Simulation summary

crystal & space group & system & theory & remark & result & expt. \\
\hline
AlZr & P4/mmm & uniaxially strained by +0.8% along [001] & DFT (LDA) & - & density of states within about 0.2 eV of the Fermi level 0.750 states/eV per atom; mean Fermi velocity 4.952 10⁵ m/s; energy relative to the unstrained cell 0.442 meV/atom; uniaxial stress, positive in tension 0.897 GPa & - \\
FeGa₃ & P4₂/mnm & - & DFT-PBE & - & volume 16.3 Å³/atom & volume 16.12 Å³/atom (diffraction) \\
ClCu₃S₃Te & R3m & - & DFT-PBEsol & without LO-TO splitting & highest zone-center phonon 352 cm-1 & highest zone-centre phonon 359 cm⁻¹ (powder, Raman) \\
AlCl₃ & C2/m & uniaxially strained by -1% along [010] & PBE+D3(BJ) & - & longest distance from Cl to its first shell of neighbours 2.333 Å; mean transverse strain 0.190 % & - \\